First-principles data

TiVSn2S8 (space group P2/m), +2% biaxial strain parallel to (001), zero out-of-plane strain; HSE06+D3(BJ); largest single-site spin moment (m_max): 1.069 μB
Na2NiPbO4 (space group P2/m); HISS; largest single-site spin moment (m_max): 1.772 μB
Cr2TeO6 (space group P42/mnm), spins ferromagnetic; r2SCAN meta-GGA; largest single-site spin moment (m_max): 2.854 μB [measured: Cr2TeO6 (tetragonal, P42/mnm): ordered moment = 2.5 μB (for Cr, neutron diffraction)]
wurtz-stannite Cu2FeSiS4, udud magnetic order; DFT (PBEsol); largest single-site spin moment (m_max): 3.034 μB; total energy with respect to the ferromagnetically initialised state: -8.463 meV per Fe atom [measured: Cu2FeSiS4 (Pmn21): ordered moment = 2.9 μB (for Fe, 2 K, neutron powder diffraction)]
MnAl2 (space group P4/mmm), spin spiral, turn angle 120°; r2SCAN meta-GGA (remark: doubtful); largest single-site spin moment (m_max): 2.067 μB; relative total energy (ferromagnetic start = 0): 202.1 meV per Mn atom
H4Pb2CuO4I2 (space group P4mm); r2SCAN meta-GGA; largest single-site spin moment (m_max): 0.655 μB; optical transition energy (median): 6.209 eV
TlUF6 (space group R-3); revM06; largest single-site spin moment (m_max): 1.069 μB
rhombohedral BiFeO3, (11-20) biaxial strain, ε = +2%; mTASK; largest single-site spin moment (m_max): 4.184 μB [measured: unstrained BiFeO3 (perovskite, R3c): ordered moment = 3.7 μB (for Fe, neutron diffraction)]
SrMnSb2 (space group P4/nmm); SCAN+rVV10; largest single-site spin moment (m_max): 4.083 μB [measured: SrMnSb2 (orthorhombic Pnma): ordered moment = 4 μB (single crystal, for Mn, 80 K, single-crystal neutron diffraction)]
C14H12CoN2O10 (space group P-1), at 2 gigapascals; LC-ωPBE; largest single-site spin moment (m_max): 2.685 μB
β-O (space group R-3m); HSE06+D3; largest single-site spin moment (m_max): 0.831 μB; energy relative to the C2/m phase: 2.33 meV atom⁻¹
Cu2MnGeS4 (space group I-42m), +2% biaxial strain in the (001) plane; SCAN; largest single-site spin moment (m_max): 4.341 μB; elastic strain energy: 4.068 meV atom⁻¹; average in-plane normal stress (+ tensile, − compressive): 1.927 GPa [measured: unstrained Cu2MnGeS4 (Pmn21): ordered moment = 4.3 μB (for Mn, neutron diffraction)]
C14H24N2NiO15P4 (space group C2/c), at 2 gigapascals; LDA+U; largest single-site spin moment (m_max): 1.716 μB
LiMgLa2Co2Si4 (space group C222); DFT (PBEsol); largest single-site spin moment (m_max): 0.510 μB
BaSrMnO4 (space group I4mm); PBEsol+SOC; largest single-site spin moment (m_max): 2.557 μB; magnitude of the largest atomic orbital magnetic moment: 0.024 μB
LaCrCl2F4 (space group I4/mmm), +1% biaxial strain in the (001) plane; SOGGA11; largest single-site spin moment (m_max): 2.775 μB; magnetocrystalline anisotropy energy E_MCA (positive favors an easy axis): 0.004 meV atom⁻¹; MAE density (easy axis if positive): 0.026 MJ/m³; M_orb for the most magnetic atomic species: -0.047 μB